Computed values

| Formula | Space group | measured | Method | Volume per atom [Å3/atom] |
|---|---|---|---|---|
| HgAlInSe4 | C2 | - | PW91 | 29.0 |
| AgLaMg2 | No. 225 | - | r2SCAN meta-GGA | 23.6 |
| ZrSiO4 | I41/amd | volume = 10.93 Å³/atom (diffraction) | SevenNet-l3i5 (machine-learned potential) | 11.3 |
| rock salt NiO | - | volume = 9.08 Å³/atom (diffraction) | GGA-PBE | 9.3 |
| AgCoO2 | No. 166 | - | GGA-PBEsol | 10.7 |
| AsO6PbSb | No. 149 | - | r2SCAN+rVV10 | 13.6 |
| HfNb2O8V | No. 10 | - | PET-OMat-S (machine-learned potential) | 12.3 |
| S2V | No. 194 | - | PBE+D3(BJ) | 16.4 |